With PBE, we obtain for SnNbTi$_{2}$ (P4$_{2}$/mmc, No. 131) a maximum local magnetic moment of 0.14 μB, a saturation magnetization of 0.08 T, a magnitude of the spin polarization at the Fermi level of 6 % and an energy advantage of parallel spin alignment over the best alternative arrangement of 2 meV per magnetic atom.
Calculations on CrVC$_{2}$ (P6$_{3}$/mmc, No. 194) with r2SCAN yield a maximum local magnetic moment of 1.26 μB, a saturation magnetization of 0.00 T, a magnitude of the spin polarization at the Fermi level of 0.0 % and an energy advantage of parallel spin alignment over the best alternative arrangement of -37.7 meV per magnetic atom.
With r²SCAN+U+rVV10, we obtain for WF$_{5}$ (C2/c, No. 15) (remark: the magnetic order is undecided) a maximum local magnetic moment of 0.42 μB, a saturation magnetization of 0.15 T and an energy advantage of parallel spin alignment over the best alternative arrangement of 0.0 meV per magnetic atom.
With r²SCAN+U+rVV10, we obtain for tavorite-type FeSO$_{4}$F (C2/c, No. 15) a maximum local magnetic moment of 4.03 μB, a saturation magnetization of 0.00 T and an energy advantage of parallel spin alignment over the best alternative arrangement of -57.1 meV per magnetic atom. In experiments on it, the ordered moment is 4.32 μB (for Fe, 2 K, neutron powder diffraction).
Calculations on BaFeF5 (Cm) with r2SCAN yield a maximum local magnetic moment of 3.92 μB, a saturation magnetization of 0.00 T and an energy advantage of parallel spin alignment over the best alternative arrangement of -29.9 meV per magnetic atom.
Calculations on L12 Pd$_{3}$Co with PBE yield a maximum local magnetic moment of 2.09 μB, a saturation magnetization of 0.62 T, a magnitude of the spin polarization at the Fermi level of 72 % and an energy advantage of parallel spin alignment over the best alternative arrangement of 36 meV per magnetic atom. When Pd3Co (alloy, Fm-3m) is measured, the saturation moment per atom is 0.85 μB (magnetic induction). When Pd3Co (phase not stated) is measured, the ordered moment is 2 μB (for Co, neutron diffraction).
With r2SCAN, we obtain for Co$_{3}$NiLiO$_{8}$ (R$\bar{3}$m, No. 166) (remark: the magnetic order is undecided) a maximum local magnetic moment of 0.52 μB, a saturation magnetization of 0.00 T, a magnitude of the spin polarization at the Fermi level of 0.0 % and an energy advantage of parallel spin alignment over the best alternative arrangement of -1 meV per magnetic atom.
With r²SCAN+U, we obtain for U$_{4}$Li$_{3}$KO$_{12}$ (Im$\bar{3}$, No. 204) a maximum local magnetic moment of 0.92 μB, a saturation magnetization of 0.00 T and an energy advantage of parallel spin alignment over the best alternative arrangement of -9 meV per magnetic atom.
Calculations on AuNaSb (P6$_{3}$/mmc, No. 194) with r2SCAN yield a maximum local magnetic moment of 0.16 μB, a saturation magnetization of 0.07 T, a magnitude of the spin polarization at the Fermi level of 39 % and an energy advantage of parallel spin alignment over the best alternative arrangement of 10 meV per magnetic atom.
With r²SCAN+U, we obtain for Fe$_{3}$CoLi$_{2}$O$_{6}$ (C2/m, No. 12) a maximum local magnetic moment of 3.97 μB.
With r2SCAN, we obtain for AlIrCe (Pnma, No. 62) a maximum local magnetic moment of 0.56 μB, a saturation magnetization of 0.00 T, a magnitude of the spin polarization at the Fermi level of 0.0 % and an energy advantage of parallel spin alignment over the best alternative arrangement of -5 meV per magnetic atom.
Calculations on guyanaite (CrO$_{2}$H) (Pmn2$_{1}$, No. 31) with r²SCAN+rVV10 yield a maximum local magnetic moment of 2.37 μB, a saturation magnetization of 0.00 T and an energy advantage of parallel spin alignment over the best alternative arrangement of -16 meV per magnetic atom.
With r²SCAN+U, we obtain for Li2BiFe3O8 (R-3m) a maximum local magnetic moment of 4.00 μB, a saturation magnetization of 0.00 T and an energy advantage of parallel spin alignment over the best alternative arrangement of -5 meV per magnetic atom.
With PBEsol, we obtain for V$_{3}$KTe$_{3}$ (P$\bar{6}$, No. 174) a maximum local magnetic moment of 1.19 μB, a saturation magnetization of 0.11 T, a magnitude of the spin polarization at the Fermi level of 43 % and an energy advantage of parallel spin alignment over the best alternative arrangement of 43 meV per magnetic atom.
Calculations on MnNiI$_{2}$ (P3m1, No. 156) with r²SCAN+rVV10 yield a maximum local magnetic moment of 4.12 μB, a saturation magnetization of 0.00 T and an energy advantage of parallel spin alignment over the best alternative arrangement of -1 meV per magnetic atom.
With PBE, we obtain for MnSn2 (I4/mcm) a maximum local magnetic moment of 2.69 μB, a saturation magnetization of 0.00 T, a magnitude of the spin polarization at the Fermi level of 0.0 % and an energy advantage of parallel spin alignment over the best alternative arrangement of -11 meV per magnetic atom. As measured, it has an ordered moment of 2.33 μB (for Mn).
Calculations on VNbCs$_{2}$Br$_{6}$ (P$\bar{3}$m1, No. 164) with r²SCAN+U yield a maximum local magnetic moment of 2.50 μB and a saturation magnetization of 0.00 T.
Calculations on Li2CrCl4 (Fdd2) with r²SCAN+U yield a maximum local magnetic moment of 3.46 μB, a saturation magnetization of 0.31 T and an energy advantage of parallel spin alignment over the best alternative arrangement of 1 meV per magnetic atom.
With r²SCAN+U, we obtain for MnI$_{2}$ (Fd$\bar{3}$m, No. 227) (remark: the magnetic order is undecided) a maximum local magnetic moment of 4.65 μB, a saturation magnetization of 0.55 T and an energy advantage of parallel spin alignment over the best alternative arrangement of 0.0 meV per magnetic atom. When MnI2 (CdI2 type, P-3m1) is measured, the ordered moment is 4.6 μB (for Mn, helimagnetic phase).
With r²SCAN+U, we obtain for FeRbO$_{2}$ (Pna2$_{1}$, No. 33) a maximum local magnetic moment of 3.67 μB, a saturation magnetization of 0.00 T and an energy advantage of parallel spin alignment over the best alternative arrangement of -332.6 meV per magnetic atom. Experiment gives FeRbO2 (Pbca) an ordered moment of 3.925 μB (for Fe, neutron powder diffraction).
Calculations on GaNiNaF$_{6}$ (R3, No. 146) with r²SCAN+U yield a maximum local magnetic moment of 1.76 μB, a saturation magnetization of 0.00 T and an energy advantage of parallel spin alignment over the best alternative arrangement of -2.1 meV per magnetic atom.
With r²SCAN+U, we obtain for FeBaO$_{3}$ (C2/m, No. 12) a maximum local magnetic moment of 1.80 μB, a saturation magnetization of 0.00 T and an energy advantage of parallel spin alignment over the best alternative arrangement of -12 meV per magnetic atom. As measured, FeBaO3 (cubic perovskite, Pm-3m) has a saturation moment per atom of 0.7 μB (powder, in a saturating field, magnetisation).
Calculations on H6 Ni2 U1 (P6/mmm) with r2SCAN yield a maximum local magnetic moment of 2.21 μB, a saturation magnetization of 0.00 T, a magnitude of the spin polarization at the Fermi level of 0.0 % and an energy advantage of parallel spin alignment over the best alternative arrangement of -6 meV per magnetic atom.
With r²SCAN+U, we obtain for Fe$_{3}$NiLi$_{2}$F$_{12}$ (P2, No. 3) a maximum local magnetic moment of 4.08 μB, a saturation magnetization of 0.71 T and an energy advantage of parallel spin alignment over the best alternative arrangement of -24.3 meV per magnetic atom.
Calculations on CaEuC$_{2}$O$_{6}$ (R$\bar{3}$, No. 148) with r2SCAN (remark: the magnetic order is undecided) yield a maximum local magnetic moment of 6.78 μB, a saturation magnetization of 0.62 T and an energy advantage of parallel spin alignment over the best alternative arrangement of 0.0 meV per magnetic atom.
Calculations on Cs2AgEuCl6 (Fm-3m) with r2SCAN yield a maximum local magnetic moment of 6.27 μB, a saturation magnetization of 0.22 T and an energy advantage of parallel spin alignment over the best alternative arrangement of 3 meV per magnetic atom.
Calculations on NiGdP (P6$_{3}$/mmc, No. 194) with r2SCAN yield a maximum local magnetic moment of 7.12 μB, a saturation magnetization of 1.64 T, a magnitude of the spin polarization at the Fermi level of 35 % and an energy advantage of parallel spin alignment over the best alternative arrangement of 24 meV per magnetic atom.
With r²SCAN+U+rVV10, we obtain for FeInCl3 (C2/c) a maximum local magnetic moment of 3.55 μB, a saturation magnetization of 0.00 T and an energy advantage of parallel spin alignment over the best alternative arrangement of -57 meV per magnetic atom.
Calculations on Cs$_{4}$Sb$_{2}$Br$_{3}$Cl$_{9}$ (Amm2, No. 38) with HSEsol yield a maximum local magnetic moment of 0.19 μB and a saturation magnetization of 0.00 T.
Calculations on Fe$_{2}$O$_{3}$ (Cmc2$_{1}$, No. 36) with r²SCAN+U yield a maximum local magnetic moment of 3.63 μB, a saturation magnetization of 0.00 T and an energy advantage of parallel spin alignment over the best alternative arrangement of -334 meV per magnetic atom. Measurements on Fe2O3 (α, corundum, R-3c) find an ordered moment of 5 μB (for Fe). Measurements on Fe2O3 (γ, spinel, Fd-3m) find a saturation magnetisation of 0.52 T (293 K).
With r²SCAN+U, we obtain for Co$_{2}$NiO$_{4}$ (P2$_{1}$/m, No. 11) a maximum local magnetic moment of 2.79 μB, a saturation magnetization of 0.00 T and an energy advantage of parallel spin alignment over the best alternative arrangement of -85 meV per magnetic atom. As measured, Co2NiO4 (spinel, Fd-3m) has a saturation moment per atom of 0.214 μB (0 K).
With r2SCAN, we obtain for Ti3Cr3SiP2 (P-62m) a maximum local magnetic moment of 2.17 μB, a saturation magnetization of 0.50 T, a magnitude of the spin polarization at the Fermi level of 6 % and an energy advantage of parallel spin alignment over the best alternative arrangement of 58 meV per magnetic atom.